Simulation summary

- In4GeS3 [#139], +1% [100] uniaxial strain: PET-OMat-S (machine-learned potential) lowest zone-center optical phonon frequency (negative if imaginary) 30.42 1/cm
- La2AgCu3 [#25]: PET-OMat-S (machine-learned potential) lowest zone-center optical phonon frequency (negative if imaginary) 61.04 1/cm
- Li4GaBr5 [#87]: PET-OMat-S (machine-learned potential) lowest zone-center optical phonon frequency (negative if imaginary) -80.33 1/cm
- MgZnIn [#216], lattice parameters set to MgAuIn values: LDA lowest zone-center optical phonon frequency (negative if imaginary) 138.2 1/cm
- Ba2PtSe [#166]: PET-MAD-S 1.6+D3(BJ) (machine-learned potential) lowest zone-center optical phonon frequency (negative if imaginary) 64.91 1/cm
- NbO [#221]: PET-OMat-S (machine-learned potential) lowest zone-center optical phonon frequency (negative if imaginary) 134.5 1/cm
- MgVFe4 [F-43m], on the lattice of MgTiFe4: PET-OMat-S (machine-learned potential) lowest zone-center optical phonon frequency (negative if imaginary) 153.7 1/cm
- HfZr4TiN6 [#99]: PET-OMat-S (machine-learned potential) lowest zone-center optical phonon frequency (negative if imaginary) 79.29 1/cm
- Bi2InO4F [#12]: r2SCAN lowest zone-center optical phonon frequency (negative if imaginary) 56.38 1/cm, average electronic part of the relative permittivity 5.365, directionally averaged long-wavelength refractive index 2.316
- MgZnCdBeSe4 [#82]: PBEsol lowest zone-center optical phonon frequency (negative if imaginary) 61.37 1/cm, average electronic part of the relative permittivity 6.444, directionally averaged long-wavelength refractive index 2.539
- YPd2Sn [Fm-3m], at 10 GPa: r2SCAN lowest zone-center optical phonon frequency (negative if imaginary) 85.36 1/cm, λ 0.986, electron mean free path at 300 K 3.195 nm [experimental value: YPd2Sn (Fm-3m) at ambient pressure: electron–phonon coupling constant = 0.7 (polycrystal, by McMillan's formula, inverted McMillan formula from Tc and the Debye temperature)]
- SrInO6I [P312]: PBEsol lowest zone-center optical phonon frequency (negative if imaginary) 96.49 1/cm, average electronic part of the relative permittivity 3.492, directionally averaged long-wavelength refractive index 1.869, double refraction (ne − no) -0.168
- Zr2CuSn [#123], lattice parameters set to Ti2CuSn values: HSE06 lowest zone-center optical phonon frequency (negative if imaginary) 149.2 1/cm
- KMgBiCl6 [P312]: PET-MAD-S 1.6 (machine-learned potential) lowest zone-center optical phonon frequency (negative if imaginary) 35.57 1/cm
- Mg2Si [Fm-3m]: PET-OMAD-S (machine-learned potential) lowest zone-center optical phonon frequency (negative if imaginary) 256.1 1/cm
- β-CoAl, (111) plane strained biaxially by +1%: LDA lowest zone-center optical phonon frequency (negative if imaginary) 333.6 1/cm